First-principles data

## (0001)-oriented hexagonal Mn3Sn surface (space group P63/mmc), film thickness 6.5 Å
DFT-PBE results
spin polarization near EF: -41.97 %
largest atomic spin magnetic moment: 3.361 Bohr magnetons

## (110)-oriented alpha-Fe surface, film thickness 9.9 Å
PET-OMat-S (machine-learned potential) results
surface energy σ: 2.58 J/m2
observed: Fe (Im-3m): mean surface energy = 1.95 J/m²

## (11-20)-oriented rhombohedral Ga4AlAs5 surface (space group R3m), film thickness 6.1 Å
DFT-PBE results
electron affinity (EA): 4.73 eV

## (11-20)-oriented rhombohedral KYS2 surface (space group R-3m), film thickness 8.1 Å
AM05 results
electron affinity (EA): 1.95 eV

## In2GaAs3 (space group Cc)
SevenNet-0+D3(BJ) (machine-learned potential) results
E_form: -0.21 eV/atom

## (10-10)-oriented GaN surface, film thickness 11.0 Å
DFT-PBE results
ionization potential (IP): 5.70 eV
observed: GaN (P63mc): ionisation energy = 7.5 eV (p-type; sum of electron affinity and band gap)

## orthorhombic Sb2Se2S (space group Pnma)
PBE0 results
calculated band gap Eg: 2.06 eV
observed: Sb2Se2S (alloy, Pnma): band gap = 1.25 eV (nanostructure, optical absorption)

## As2FeAlO6 (space group R3m), neutral O interstitial, 40-atom cell, from the pure elements
DFT (LDA) results
remark: doubtful: it includes the strain energy of another functional's geometry
defect formation energy: -0.20 eV

## hexagonal HfZr3Nb4N8 (space group P-6m2)
PET-MAD-S 1.6 (machine-learned potential) results
Debye temperature from elastic constants: 663.7 K

## FePI (space group Pmn21)
HSEsol results
calculated width of the largest electronic gap close to EF: 1.325 eV
calculated E_LUMO − E_HOMO: 1.325 eV

## (11-20)-oriented trigonal GaAlN2 surface (space group P3m1), film thickness 7.9 Å
DFT-PBEsol results
surface energy σ: 2.14 J/m2

## trigonal SnGe2SeTe2 (space group P3m1)
DFT-PBEsol results
cell parameter a: 4.170 angstrom
c lattice constant: 10.43 angstrom
volumetric mass density: 6.325 g cm⁻³
average nearest-neighbor distance ⟨dNN⟩: 2.840 angstrom
minimum distance between any two atoms: 2.838 angstrom

## trigonal TaWMo2N4 (space group P3m1), B substituting for N (next to 3 Mo and 3 W), 6.25% B doping
DFT-PBEsol results
cell parameter a: 2.860 angstrom
c lattice constant: 11.46 angstrom
mean dopant-site bond length (CN = 6): 2.186 angstrom
change in average atomic volume: 0.654 %

## Ge3Si3N8 (space group Cc)
DFT-PBE results
cell parameter a: 8.048 angstrom
b lattice parameter: 13.90 angstrom
c lattice constant: 5.827 angstrom
∠(a, c) of the conventional cell: 90.83 °

## tetragonal TaAsO5 (space group P4/nmm)
DFT-PBE results
compression modulus: 121 GPa

## H4NF phase I, S substituting for N, 1 out of 6
PBEsol0 results
calculated width of the largest electronic gap close to EF: 5.768 eV
calculated E_LUMO − E_HOMO: 0.000 eV

## NiSi (space group Pmmn), (010) surface, 11.5 Å film
DFT (r2SCAN) results
WF: 4.97 eV
observed: NiSi (Pnma): work function = 4.84 eV

## HfZr3C3N (space group R3m), neutral C vacancy (site 2 of 3), 32-atom cell
DFT (r2SCAN) results
mean radial displacement of the defect's first coordination shell (positive outward): 0.074 angstrom
maximum atomic displacement in the host lattice: 0.077 angstrom

## trigonal InGaBAs3 (space group P3m1), neutral In on the Ga site, 24-atom simulation cell
DFT-PBE results
mean radial displacement of the defect's first coordination shell (positive outward): 0.116 angstrom
maximum atomic displacement in the host lattice: 0.118 angstrom

## (100)-oriented orthorhombic BaH2 surface, film thickness 16.6 Å
DFT-PBEsol results
surface energy σ: 0.44 J/m2

## (11-20)-oriented rhombohedral In2CS surface (space group R3m), film thickness 5.8 Å
DFT (LDA) results
remark: doubtful: it includes the strain energy of another functional's geometry
surface energy σ: 1.07 J/m2

## (100)-oriented orthorhombic HfTiN surface (space group Pmn21), film thickness 7.8 Å
PET-OMat-S (machine-learned potential) results
surface energy σ: 2.27 J/m2

## monoclinic Mo4S3TeSe4 (space group Pm)
GLLB-SC results
electron effective mass: 0.66 m₀

## tetragonal Fe2TeO6 (space group P42/mnm)
HSEsol results
largest atomic spin magnetic moment: 0.882 Bohr magnetons
observed: ordered moment = 4.19 μB (for Fe, 4.2 K)

## PtGa (space group P213)
DFT-PBE results
D(E) averaged from about 0.2 eV below to about 0.2 eV above EF: 0.235 states/eV per atom

## SnGe5S3Se3, sheet
rev-vdW-DF2 results
remark: doubtful: the k-points may have missed a band edge, or a crossing of bands
calculated band gap Eg: 1.17 eV

## (100)-oriented tetragonal ZrTiO4 surface (space group I-4m2), film thickness 3.9 Å
DFT (LDA) results
remark: doubtful: it includes the strain energy of another functional's geometry
surface energy σ: 0.83 J/m2

## trigonal InGaAlAs3 (space group P3m1)
hybrid DFT (HSE06) results
calculated Eg^dir: 0.742 eV

## CuAl, (110) slab, about 10 Å thick, with bismuth in place of the outermost aluminum
PBE+D3 results
D(E) averaged from about 0.2 eV below to about 0.2 eV above EF: 0.417 states/eV per atom

## rhombohedral Ag2Al5 (space group R-3m), Cd substituting for Al (site 1 of 3), 20% Cd doping
DFT-PBEsol results
D(E) averaged from about 0.4 eV below to about 0.4 eV above EF: 0.337 states/eV per atom

## cubic LiH (space group Fm-3m), Pb substituting for Li, 1 out of 27
DFT-PBE results
calculated width of the largest electronic gap close to EF: 1.774 eV
calculated E_LUMO − E_HOMO: 0.000 eV

## tetragonal LiLaIn6 (space group P4/mmm), neutral La on the Li site, 32-atom simulation cell
DFT-PBEsol results
mean radial displacement of the defect's first coordination shell (positive outward): 0.099 angstrom
maximum atomic displacement in the host lattice: 0.115 angstrom